Computed values

Compound  Space group  Case  Functional  Remark  Average volume per atom [A^3/atom]  experiment
MgCu  P4/mmm  -  DFT (PBEsol)  -  15.0  -
Sc5YN6  P-3m1  -  DFT (r2SCAN)  -  12.0  -
KBaTi2O6  Pmm2  -  MACE-MPA-0 (machine-learned potential)  -  12.9  -
Ba5Au2O8  I4/mmm  -  DFT (r2SCAN)  -  17.5  -
InGaBAlP4  Pm  -3.6% [001] uniaxial strain  DFT (LDA)  -  18.4  -
Sc2GaN3  I4/mmm  -  PET-OMAD-S (machine-learned potential)  -  10.7  -
Ba3BeN2O  P4/mmm  -  DFT (PBEsol)  -  20.0  -
Zr3TiNb2N6  C2/m  -  r²SCAN-L  -  11.3  -
Sn2Ge3S2Se3  R3m  -2.25% [0001] uniaxial strain  DFT (LDA)  doubtful: it relaxed to a cell whose proportions differ from the given one's by over 8%  21.9  -
TiAl2  Cmmm  -  DFT (LDA)  -  15.1  volume 16.09 Å³/atom (diffraction)
LiCo2IO6  R3  -  DFT (r2SCAN)  -  9.8  -
WMoCo2  Cmmm  -  vdW-DF2  -  13.9  -
SrO2  C2/c  -  vdW-DF  -  16.2  SrO2 (I4/mmm): volume 13.76 Å³/atom (diffraction)
ZrCr2Mn  F-43m  -  HISS  -  13.2  -
MgCa2S3  Immm  -  DFT (LDA)  -  20.0  -
BaMgAsBr  P4/nmm  -  vdW-DF2  -  32.2  -
MgPb2S3  Immm  -  AM05  -  23.7  -
Sr2Sc  R-3m  -  HISS  -  43.3  -
RbIF6  R-3  -  SevenNet-0 (machine-learned potential)  -  18.6  -
ZrPtGa  P63/mmc  -  SOGGA  -  16.6  -
Sr2Pd3O5  Cmmm  -  DFT (r2SCAN)  -  14.3  -
Co2PdSi2  P4/mbm  -  SevenNet-0 (machine-learned potential)  -  11.9  -
LiRbTe  F-43m  -  r²SCAN+rVV10  -  39.4  -
SrScPt2Zn  F222  -  r²SCAN+SOC  -  21.1  -